Computed values

[HLE16] Ca3Zn5S7Se (P3m1): hole eff. mass (directional harmonic avg.) = 0.733 m0
[r2SCAN+D3(BJ)] Zn2OCl2 (P-3m1) (remark: without LO-TO splitting): highest-frequency Γ mode without LO–TO splitting = 418 1/cm
[LDA (VWN)] LiNa2As (P63/mmc, #194): electron effective mass = 0.08 m0
[LDA] MgBaSe2 (Cmcm, #63): electron effective mass = 0.42 m0
[PET-OMat-S (machine-learned potential)] Th2N2Se (P-3m1, #164): mean atomic volume = 20.4 Å3/atom
[TM] PtK2O2 (Cmc21, #36) (remark: doubtful: it includes the strain energy of another functional's geometry): ΔEf = -1.10 eV per atom
[r²SCAN] cubic triniobium tin, uniaxial strain ∥ [111]: +2%: mean atomic volume = 18.7 Å3/atom; vs experiment: unstrained Nb3Sn (Pm-3n): volume 18.33 Å³/atom (diffraction)
[PBEsol] W3TiS6Te2 (P3m1, #156) (remark: doubtful: it includes the strain energy of another functional's geometry): ΔEf = -0.71 eV per atom